Calculated properties

- Cu2GaBS4 [I-4, no. 82], temperature: 300: HSE06 lattice thermal conductivity along c at 300 K by the Boltzmann equation in HSE06 6.15 W/(m K)
- Ti3AuO [Pm-3m, no. 221]: r2SCAN+DMFT at 600 K with no U on the anions, paramagnetic, from the conductivity under 0.5 eV plasma energy of the conductivity under 0.5 eV by DMFT 4.06 eV
- spinel ZnIn2O4 [Fd-3m]: r2SCANh, of the electrons alone, at long wavelengths birefringence 0.000, refractive index 1.990
- rutile GeO2, temperature: 300: PBEsol lattice thermal conductivity along c at 300 K by the Boltzmann equation in PBEsol 55.30 W/(m K) [experiment: GeO2 (P42/mnm): thermal conductivity 52.9 W/(m K) (film, 1100 nm, along c, 300 K, time-domain thermoreflectance)]
- NbPt2 [Immm, no. 71]: r2SCAN, from the Fermi surface mean plasma frequency 6.33 eV
- Be4TeO7 [F-43m, no. 216]: r²SCAN lattice thermal conductivity along a at 300 K by the Boltzmann equation in r2SCAN 68.00 W/(m K), lattice thermal conductivity along b at 300 K by the Boltzmann equation in r2SCAN 68.00 W/(m K), lattice thermal conductivity along c at 300 K by the Boltzmann equation in r2SCAN 68.00 W/(m K), free path beyond which half of the heat is carried at 300 K by the Boltzmann equation in r2SCAN 151.3 nm, mean lattice thermal conductivity with one isotope of each element at 300 K by the Boltzmann equation in r2SCAN 71.79 W/(m K), share of the heat-carrying phonons' scattering that is by four-phonon collisions at 300 K by the Boltzmann equation in r2SCAN 3.7 %
- NdAgHg [P-6m2, no. 187]: r2SCAN+rVV10 shear modulus 28 GPa, Young's modulus 75 GPa
- InGaAsP [R3m]: HSE06 volume 24.3 Å³ per atom
- YSb5O14 [Pnma, no. 62], (100) slab: r²SCAN surface energy 0.69 J/m²
- Sc3Ga5O12 [Ia-3d, no. 230]: r²SCAN bulk modulus 181 GPa
- chalcopyrite LiGaTe2, (101) slab: r2SCAN+rVV10 surface energy 0.47 J/m²
- Li3MgGa2 [P63/mmc], (10-12) surface: r²SCAN surface energy 0.74 J/m²
- PtAg3 [Pmmm, no. 47]: r2SCAN, intrinsic part, bands filled at 300 K spin Hall conductivity in r2SCAN with the spin along its own flow 178 ħ/e S/cm, spin Hall conductivity in r2SCAN 435 ħ/e S/cm
- Si2Se [P21212]: r2SCAN+rVV10 volume 22.1 Å³ per atom
- Nb4CoSi [P4/mcc]: r²SCAN phonon-limited resistivity at 300 K along the best direction in r2SCAN, with any correction for spin-orbit coupling 80.01 μΩ cm
- CsSmO2 [P63/mmc, no. 194]: r²SCAN (remark: 4f moments left out) net moment 0.00 μB per atom
- ZrSe2S [P21/m, no. 11]: HSE06 theoretical least direct gap 1.39 eV
- KNiAsO4 [R-3, no. 148]: r2SCAN+U free path beyond which half of the heat is carried at 300 K by the Boltzmann equation in r2SCAN+U 59.8 nm, share of the heat-carrying phonons' scattering that is by four-phonon collisions at 300 K by the Boltzmann equation in r2SCAN+U 8.5 %
- Mg3Nb2O8 [C2/m, no. 12]: Boltzmann equation in r2SCAN share of the lattice thermal conductivity that is tunnelling between modes at 300 K by the Boltzmann equation in r2SCAN 4.16 %, ratio of the best direction's lattice thermal conductivity to the worst's at 300 K by the Boltzmann equation in r2SCAN 1.21, lattice thermal conductivity in its worst direction at 300 K by the Boltzmann equation in r2SCAN 9.57 W/(m K), mean width of the phonons, as a share of their frequency, at 300 K by the Boltzmann equation in r2SCAN 1.53 %, mean lattice thermal conductivity in r2SCAN at 300 K 10.7 W/(m K)
- Ba6ThO8 [Fm-3m, no. 225], temperature: 300, mass of: Th, mass: 91.2: Boltzmann equation in r2SCAN, with Th's mass set to 91.2 mean width of the phonons, as a share of their frequency, at 300 K by the Boltzmann equation in r2SCAN, with one element's mass changed 8.24 %
- InSb2S3 [P-3m1]: r2SCAN+rVV10 bulk modulus 32 GPa
- Mg2ZnTe3 [Cc]: HSE06 theoretical least direct gap 2.87 eV, theoretical band gap with spin-orbit coupling 2.58 eV
- BaSr3O4 [Cmmm, no. 65]: r²SCAN theoretical band gap 3.17 eV
- GdScO3 [Pnma], temperature: 300, grain: 20: Boltzmann equation in PBEsol mean width of the phonons, as a share of their frequency, at 300 K by the Boltzmann equation in PBEsol 3.46 %, share of the lattice thermal conductivity that is tunnelling between modes at 300 K by the Boltzmann equation in PBEsol 14.26 %